Simulation summary

YRhGa (Pnma) | PBEsol | V/N: 18.4 A^3/atom
InCs₆As₃ (P2₁/m, No. 11) | r2SCAN+rVV10 | V/N: 39.0 A^3/atom; vs measured: volume = 39.83 Å³/atom (diffraction)
La2OsB10 (Pbam) | r2SCAN | V/N: 11.0 A^3/atom
Ge₂MoO₆ (C2/c, No. 15) | r2SCAN+U | V/N: 13.2 A^3/atom
O3-VNaO₂ | r2SCAN | V/N: 10.3 A^3/atom
CuRbO₂ (Cmcm, No. 63) | r2SCAN | V/N: 19.5 A^3/atom; vs measured: volume = 19.50 Å³/atom (diffraction)
orthorhombic bismuth metasilicate (Cmc2₁, No. 36) | r2SCAN+rVV10 | V/N: 13.7 A^3/atom
Ir₅Y₆ (I4/mmm, No. 139) | r2SCAN | V/N: 21.6 A^3/atom
Pd₇Ca (Fm-3m, No. 225) | MS2 | V/N: 15.5 A^3/atom
Mo₂SrO₄ (I4₁/amd, No. 141) | r2SCAN+U | V/N: 14.5 A^3/atom
HgAg₂SiSeS₃ (P1, No. 1), no spin | r2SCAN | V/N: 23.1 A^3/atom
cubic Sn₂K₂O₃ | r2SCAN+rVV10 | V/N: 20.3 A^3/atom; vs measured: Sn2K2O3 (R-3m): volume = 21.28 Å³/atom (diffraction)